Within PBE, Mn₃SiW₂ (P6₃/mmc, #194) is found to have a length of lattice vector a of 4.776 Å and a unit-cell parameter c of 7.727 Å. Co₈Nb₂TaTi (P3m1, #156) was studied in PBE, where its length of lattice vector a equals 4.754 Å, its unit-cell parameter c equals 7.702 Å, its density equals 9.762 g cm⁻³, its mean nearest-neighbour distance equals 2.485 Å, its d_min(Ti–first shell) equals 2.746 Å and its maximum distance from Ti to its first-shell neighbors equals 2.904 Å. AgIn₂Sn₂ (Fmm2, #42) (under 4 GPa pressure) was studied in PBEsol, where its length of lattice vector a equals 3.494 Å, its b lattice parameter equals 5.189 Å, its unit-cell parameter c equals 24.90 Å, its density equals 8.457 g cm⁻³, its mean nearest-neighbour distance equals 2.953 Å and its d_min(Ag–first shell) equals 2.822 Å. Within PBE, Sc4AlN5 (C2/m) is found to have a length of lattice vector a of 10.40 Å, a b lattice parameter of 3.139 Å, a unit-cell parameter c of 7.692 Å, a density of 4.191 g cm⁻³, a mean nearest-neighbour distance of 2.190 Å and an angle β between the conventional lattice vectors a and c of 119.1 degrees. monoclinic zirconium(IV) oxide ((001) in-plane biaxial strain of -3%) was studied in PBE, where its length of lattice vector a equals 5.036 Å, its b lattice parameter equals 5.087 Å, its unit-cell parameter c equals 5.517 Å, its density equals 5.853 g cm⁻³, its mean nearest-neighbour distance equals 2.053 Å and its d_min(Zr–first shell) equals 2.014 Å. Experiment gives ZrO2 (P21/c) a = 5.147, b = 5.205, c = 5.319 Å (powder XRD, on the paper's own axes). Experiment gives unstrained ZrO2 (monoclinic, P21/c) a density of 5.83 g/cm³ (theoretical (fully dense)). Ga2AlAs2Sb (Cm) (-0.75% uniaxial strain along [001]) was studied in PBE, where its length of lattice vector a equals 13.83 Å, its b lattice parameter equals 4.184 Å, its unit-cell parameter c equals 5.843 Å, its density equals 4.745 g cm⁻³, its mean nearest-neighbour distance equals 2.513 Å and its d_min(Ga–first shell) equals 2.494 Å. Within PBEsol, L10 FePd (P4/mmm) (spins alternating (001) planes) is found to have a length of lattice vector a of 2.699 Å, a unit-cell parameter c of 3.645 Å, a density of 10.14 g cm⁻³ and a mean nearest-neighbour distance of 2.639 Å. In experiments on FePd (L1_0, P4/mmm), a = 2.73, c = 3.73 Å (small primitive tetragonal cell). Within PBEsol, wilkmanite (trinickel tetraselenide) (C2/m, #12) is found to have a length of lattice vector a of 11.69 Å, a b lattice parameter of 3.634 Å, a unit-cell parameter c of 6.122 Å, a density of 7.304 g cm⁻³, a mean nearest-neighbour distance of 2.390 Å and an angle β between the conventional lattice vectors a and c of 120.7 degrees. Experiment gives it a = 12.15 Å (powder, diffraction, on the paper's own axes) and a density of 6.88 g/cm³ (wilkmanite). Within PBEsol, CuGaLaS₄ (I4mm, #107) (under 15 GPa pressure) is found to have a length of lattice vector a of 3.862 Å, a unit-cell parameter c of 15.43 Å, a density of 5.780 g cm⁻³, a mean nearest-neighbour distance of 2.393 Å and a ⟨d⟩ from the Ga site to its 9 NNs of 2.759 Å. silver antimony ditelluride (P4/mmm, #123) was studied in r2SCAN, where its length of lattice vector a equals 4.297 Å, its unit-cell parameter c equals 6.108 Å, its density equals 7.137 g cm⁻³, its mean nearest-neighbour distance equals 3.039 Å and its closest interatomic contact involving silver equals 3.039 Å. Experimentally, it has a = 4.29, c = 6.067 Å (293 K, diffraction). Experimentally, AgSbTe2 (Fm-3m) has a density of 7.12 g/cm³ (composition may be Ag19Sb29Te52). Within PBEsol, CoMnNi₆ (R3̄m, #166) is found to have a length of lattice vector a of 3.929 Å, a unit-cell parameter c of 19.23 Å, a density of 9.032 g cm⁻³, a mean nearest-neighbour distance of 2.391 Å, a d_min(Mn–first shell) of 2.411 Å and a maximum distance from Mn to its first-shell neighbors of 2.412 Å. PdSi₂Ti (Pmc2₁, #26) ((100) in-plane biaxial strain of -1%) was studied in PBEsol, where its length of lattice vector a equals 3.775 Å, its b lattice parameter equals 4.718 Å, its unit-cell parameter c equals 6.476 Å, its density equals 6.059 g cm⁻³, its mean nearest-neighbour distance equals 2.431 Å and its d_min(Pd–first shell) equals 2.427 Å. HfO₈Ti₂Zr (C222, #21) ((001) in-plane biaxial strain of +4.5%) was studied in PBE, where its length of lattice vector a equals 5.786 Å, its b lattice parameter equals 10.66 Å, its unit-cell parameter c equals 5.248 Å, its density equals 5.061 g cm⁻³, its mean nearest-neighbour distance equals 2.023 Å and its d_min(Ti–first shell) equals 2.004 Å. Within PBE, HfO₆Zr₂ (Immm, #71) is found to have a length of lattice vector a of 3.608 Å, a b lattice parameter of 5.103 Å, a unit-cell parameter c of 10.82 Å, a density of 7.613 g cm⁻³ and a mean nearest-neighbour distance of 2.202 Å. Within rev-vdW-DF2, CdO₄Sn₃ (P4mm, #99) (under 1 GPa pressure) is found to have a length of lattice vector a of 3.906 Å, a unit-cell parameter c of 9.116 Å, a density of 6.358 g cm⁻³, a mean nearest-neighbour distance of 2.225 Å and a ⟨d⟩ from the Cd site to its 4 NNs of 2.205 Å. Within PBEsol, Co₂Cu (P3̄m1, #164) ((0001) in-plane biaxial strain of -1%) is found to have a length of lattice vector a of 2.441 Å, a unit-cell parameter c of 6.136 Å, a density of 9.515 g cm⁻³, a mean nearest-neighbour distance of 2.403 Å, a d_min(Cu–first shell) of 2.441 Å and a maximum distance from Cu to its first-shell neighbors of 2.534 Å. Within rev-vdW-DF2, beta-stannous sulfide (Cmcm, #63) is found to have a length of lattice vector a of 4.086 Å, a b lattice parameter of 11.52 Å, a unit-cell parameter c of 4.101 Å, a density of 5.189 g cm⁻³, a mean nearest-neighbour distance of 2.604 Å and a d_min(S–first shell) of 2.604 Å. In the lab, SnS (Pnma) shows a density of 5.08 g/cm³ (288 to 298 K). Within PBE, Bi₃Li₂NaS₆ (C2/m, #12) ((010) in-plane biaxial strain of +3%) is found to have a length of lattice vector a of 7.174 Å, a b lattice parameter of 11.86 Å, a unit-cell parameter c of 7.114 Å, a density of 4.990 g cm⁻³, a mean nearest-neighbour distance of 2.775 Å and a d_min(S–first shell) of 2.695 Å. GeSi3O8 (P-4) (+1.6% biaxial strain in the (001) plane) was studied in PBEsol, where its length of lattice vector a equals 5.050 Å, its unit-cell parameter c equals 7.377 Å, its density equals 2.515 g cm⁻³, its mean nearest-neighbour distance equals 1.635 Å, its d_min(O–first shell) equals 1.626 Å and its maximum distance from O to its first-shell neighbors equals 1.735 Å. In₄SSeTe₂ (Pm, #6) was studied in PBE, where its length of lattice vector a equals 5.072 Å, its b lattice parameter equals 4.289 Å, its unit-cell parameter c equals 11.26 Å, its density equals 5.595 g cm⁻³, its mean nearest-neighbour distance equals 2.728 Å and its angle β between the conventional lattice vectors a and c equals 90.81 degrees. Within PBEsol, AlB₃P₄ (P4̄3m, #215) is found to have a length of lattice vector a of 4.784 Å, a density of 2.780 g cm⁻³, a mean nearest-neighbour distance of 2.050 Å, a d_min(P–first shell) of 2.025 Å and a maximum distance from P to its first-shell neighbors of 2.228 Å. Within PBE, brookite titanium(IV) oxide (Pbca, #61) ((010) in-plane biaxial strain of +0.8%) is found to have a length of lattice vector a of 5.207 Å, a b lattice parameter of 9.171 Å, a unit-cell parameter c of 5.540 Å, a density of 4.011 g cm⁻³, a mean nearest-neighbour distance of 1.884 Å and a d_min(O–first shell) of 1.861 Å. Measurements on TiO2 (oP24, Pbca) find a = 9.19 Å (on the paper's own axes). Measurements on unstrained TiO2 (brookite, Pbca) find a density of 4170 kg/m³. Within PBEsol, CuAu-ordered GaInP₂ (P4̄m2, #115) is found to have a length of lattice vector a of 3.989 Å, a unit-cell parameter c of 5.691 Å, a density of 4.521 g cm⁻³ and a mean nearest-neighbour distance of 2.417 Å. ClSbSn (P3m1, #156) (under 2 GPa pressure) was studied in PBE+D3(BJ), where its length of lattice vector a equals 4.286 Å, its unit-cell parameter c equals 5.335 Å, its density equals 5.399 g cm⁻³, its mean nearest-neighbour distance equals 2.897 Å, its d_min(Sn–first shell) equals 2.802 Å and its maximum distance from Sn to its first-shell neighbors equals 3.087 Å.